Simulation summary

Crystal & Symmetry & System & Theory & Remark & Result & measured \\
\hline
Al1 In1 Sb2 & R3m & +1.5% biaxial strain parallel to (0001), zero out-of-plane strain & DFT-PBEsol & - & mean distance to the nearest neighbour 2.729 Å; shortest distance from In to its first shell of neighbours 2.811 Å; longest distance from In to its first shell of neighbours 2.839 Å & - \\
titanium dioxide-II & - & uniaxially strained by +0.5% along [001] & PET-MAD-S 1.6 (machine-learned potential) & - & volume 10.2 Å³/atom & unstrained TiO2 (P42/mnm): volume 10.41 Å³/atom (diffraction) \\
NbTa2Si6 & C222 & - & DFT-PBEsol & - & density of states within about 0.2 eV of the Fermi level 0.366 states/eV per atom & - \\
Ca1 Cd1 Co4 O8 & F-43m & at 5 gigapascals & DFT-HSE06 & - & calculated band gap 3.72 eV & - \\
Ni2AgCu & Fm-3m & - & WC & - & mean Fermi velocity 1.961 10⁵ m/s; largest spin moment on one atom 0.149 μB & - \\
Na1 P1 Sn1 & P63mc & +3% biaxial strain parallel to (10-10), zero out-of-plane strain & DFT-PBE & doubtful & mean electronic relative permittivity 10.65; long-wavelength refractive index (mean over directions) 3.264 & - \\
Li2Cr3TeO8 & R-3m & - & DFT-PBE & - & largest spin moment on one atom 2.937 μB & - \\
FeSe & Cmme & at 1 GPa & DFT-r2SCAN & - & net moment 0.00 μB/atom & - \\
Ca1 O8 Sc2 Si2 & P-3c1 & constrained to the CaGa2Si2O8 lattice & vdW-DF-cx & - & calculated band gap 4.97 eV & - \\
Mo2 S5 Se3 Sn1 Ta1 & P3m1 & - & DFT-PBE & - & density of states within about 0.4 eV of the Fermi level 0.329 states/eV per atom & - \\
In2 O1 Te1 & Ima2 & - & HSE06@PBE & - & calculated band gap 1.10 eV & - \\
zinc-blende indium phosphide & F-43m & - & DFT (LDA) & doubtful & static permittivity 14.9 & static permittivity 12.56 (300 K) \\
Ga2 Ni2 Pr3 & Pbcm & - & DFT-PBE & - & volume 22.0 Å³/atom & - \\
Ge8 Si1 Sn1 & Cm & biaxially strained by +1.5% in the (001) plane & SevenNet-0 (machine-learned potential) & - & volume 24.8 Å³/atom & - \\
rhombohedral potassium niobate & R3m & at 4 gigapascals & DFT-PBEsol & without LO-TO splitting & top optical phonon 567 cm-1 & KNbO3 (R3m) at ambient pressure: highest zone-centre phonon 600 cm⁻¹ (A1(TO) frequency) \\
Ca1 Se2 Sn1 & R-3m & biaxially strained by +1.5% in the (11-20) plane & SevenNet-l3i5 (machine-learned potential) & - & energy relative to the unstrained cell 2.952 meV/atom; mean in-plane stress, positive in tension 1.113 GPa & - \\
rock-salt cesium hydride & Fm-3m & - & HSE06@PBE & - & calculated band gap 3.16 eV & band gap 4.4 eV (at zero pressure) \\
O4 V1 W1 & Pc & - & PET-OMat-S (machine-learned potential) & doubtful & volume 11.5 Å³/atom & - \\
C2 Nb1 Ta1 & P-6m2 & biaxially strained by +2.4% in the (11-20) plane & SCAN & - & density of states within about 0.2 eV of the Fermi level 0.838 states/eV per atom; mean Fermi velocity 3.378 10⁵ m/s & - \\
GeSn5N8 & R-3m & - & PBE0@PBE & - & calculated smallest direct gap 2.024 eV & - \\
magnesium sulfide (MgS) & P63mc & - & AM05 & - & mean electronic relative permittivity 4.041; long-wavelength refractive index (mean over directions) 2.010; birefringence (extraordinary less ordinary index) 0.013 & MgS (halite structure, Fm-3m): refractive index 2.27 (at 589 nm); MgS (rock salt, Fm-3m): electronic permittivity 5.1 \\
wurtzite beryllium telluride & P63mc & - & PBE+D3(BJ) & - & calculated band gap 2.15 eV & BeTe (F-43m): band gap 2.8 eV (indirect) \\
Cs2 Rb1 Se8 Ta1 & I-42m & - & MACE-MPA-0 (machine-learned potential) & doubtful: it relaxed to a cell whose proportions differ from the given one's by over 8%; without LO-TO splitting & top optical phonon 276 cm-1 & - \\
O6 Pb1 Sr1 Zr2 & R3m & - & DFT-PBEsol & doubtful & mean electron mass 0.46 m_e & - \\
Mo1 Se1 Te1 & P-6m2 & biaxially strained by -1% in the (0001) plane & DFT-PBE & doubtful: so small a gap may close between the k-points & calculated band gap 0.02 eV & - \\
Pt1 Se1 Te1 & - & 2D form, in-plane strain: +0.5%, biaxial & DFT (LDA) & doubtful & work function 5.30 eV & - \\
Ag6TeSe5 & P3m1 & +1.5% uniaxial strain along [0001] & PET-OMat-S (machine-learned potential) & - & energy relative to the unstrained cell 1.179 meV/atom; uniaxial stress, positive in tension 0.930 GPa & - \\
Bi1 K2 Nb1 O6 & Fm-3m & constrained to the K2TaNbO6 lattice & GW (G₀W₀@PBEsol) & - & calculated band gap 2.15 eV & - \\
Cd2 Mg1 O4 Zn1 & P3m1 & - & DFT-PBEsol & - & elastic constant C13 92.55 GPa; elastic constant C33 194.7 GPa; elastic constant C44 21.19 GPa; Poisson's ratio (Hill average) 0.390; longitudinal speed of sound in a polycrystal 5.123 km/s; transverse speed of sound in a polycrystal 2.174 km/s & - \\
Ge1 Hf2 & I4/mcm & +2% biaxial strain parallel to (001), zero out-of-plane strain & DFT-PBE & - & density of states within about 0.2 eV of the Fermi level 0.408 states/eV per atom; mean in-plane stress, positive in tension 5.894 GPa & - \\
B1 Ge1 Li1 O4 & I-4 & biaxially strained by +1.2% in the (001) plane & r2SCAN+D3(BJ) & - & mean electron mass 0.58 m_e & - \\
AgCd2CCl & P4/mmm & - & MACE-MPA-0 (machine-learned potential) & without LO-TO splitting & top optical phonon 475 cm-1 & - \\